compound, space group, case, functional, remark, theoretical bandgap [eV], experimental value
MgPbZn4Te6, P3m1, -, GW (G0W0 from r2SCAN), -, 1.34, -
Co1 Fe5 Ni3 Pt1, "P4mm, No. 99", +0.8% biaxial strain in the (001) plane, DFT-r2SCAN, -, 0.00, -
Ag1 La1 Mg1 Si2, "I-4m2, No. 119", -, DFT-HSE06, -, 0.00, -
Fe2 O3 Pr2 Se2, "I4/mmm, No. 139", -, DFT-HSE06, doubtful, 1.05, -
AuAlSe2, I-42d, -, DFT-HSE06, -, 1.10, -
ordered Ag2CdSi0.5Ge0.5S4, "Pm, No. 6", "+2% biaxial strain in the (001) plane, other dimensions held", DFT-r2SCAN, -, 1.17, -
ordered BaMg2Zn0.5Cd0.5Au, "P4mm, No. 99", -, HSEsol, -, 0.00, -
Ta2WFe, P4/mmm, spins ferromagnetic, HISS, -, 0.00, -
ordered Ba0.5Sr0.5GaF5, "C2, No. 5", -, sX-LDA, -, 8.40, -
Mo1 Te4 V1, "P-3m1, No. 164", +1% biaxial strain in the (0001) plane, r2SCAN+rVV10, -, 0.00, -
Mn2 Pd1 Ti3, "P4/mmm, No. 123", -, DFT-HSE06, -, 0.00, -
CdHg2S2Se, Cmc21, at 1.5 GPa, DFT-r2SCAN, -, 0.29, -
Ga6 S3 Se2 Te1, "P3m1, No. 156", -, HSE06+D3, -, 0.86, -
Ga5 Ni2 Pt2 Ru1, "P4mm, No. 99", at 6 GPa, DFT-HSE06, -, 0.00, -
Hg2NI, P63/mmc, on the lattice of Hg2NBr, DSH+SOC, -, 2.10, -
oxammite (C2H10N2O5), -, at 8 GPa, HSE06+D3(BJ), -, 4.90, -
Te5 Zr1, "Cmcm, No. 63", -2% biaxial strain in the (001) plane, rev-vdW-DF2, -, 0.00, "Te5 Zr1 (Cmcm): optical gap = 0.03 eV (single crystal, 3e+16 carriers per cm³, low-carrier sample A, absorption onset well above the 6 meV band gap, optical conductivity)"
C5H5NSe3, "P-1, No. 2", -, HISS, -, 1.59, -
F8 Nb1 Sc1, "Amm2, No. 38", -, GW (G0W0 from PBEsol), -, 8.18, -
ordered CaPdSn1.5Ge0.5, "Cm, No. 8", -, DFT-PBEsol, -, 0.00, -
La1 Ru2 Si2, "I4/mmm, No. 139", on the lattice of URu2Si2, PBEsol+U+SOC, -, 0.00, "unstrained La1 Ru2 Si2 (ThCr2Si2 type, I4/mmm): band gap = 0 eV (a metal, no gap)"
Ag1 As2 Cu1 O4, "P1, No. 1", -, DFT-HSE06, -, 3.39, -
Ge2 H2 S3, "R-3, No. 148", -, MN12-SX, -, 3.20, -
Ag1 Al1 Te2, "Fdd2, No. 43", -, DFT-PBEsol, doubtful: it relaxed to a cell whose proportions differ from the given one's by over 8%, 1.10, "Ag1 Al1 Te2 (chalcopyrite, I-42d): band gap = 2.2 eV"
MnSn2, I4/mcm, "+2.4% biaxial strain in the (110) plane, other dimensions held", DFT-PBEsol, -, 0.00, -
Pd3 Si4, "C2/m, No. 12", +2% biaxial strain in the (001) plane, DFT-r2SCAN, -, 0.00, -
In1 Nb3, "Pm-3n, No. 223", +2% biaxial strain in the (001) plane, DFT-HSE06, -, 0.00, "unstrained In1 Nb3 (Pm-3n): band gap = 0 eV (a metal, no gap)"
ordered Zr0.5Ti0.5GeSe, "P4mm, No. 99", -, WC, -, 0.00, -
HgI2, R-3m, -, rVV10, -, 0.95, HgI2 (P42/nmc): band gap = 2.13 eV (300 K)
Co3 Mn1 Pt2, "C2/m, No. 12", -0.75% uniaxial strain along [010], DFT-HSE06, doubtful: the cell isn't fully relaxed, 0.00, -
Ca1 Mg1 Rb2 Sb2, "P-4m2, No. 115", -, GW (G0W0 from PBEsol), -, 1.82, -
Re3 S3 Se2 Te1, "Cm, No. 8", -, mTASK, -, 0.00, -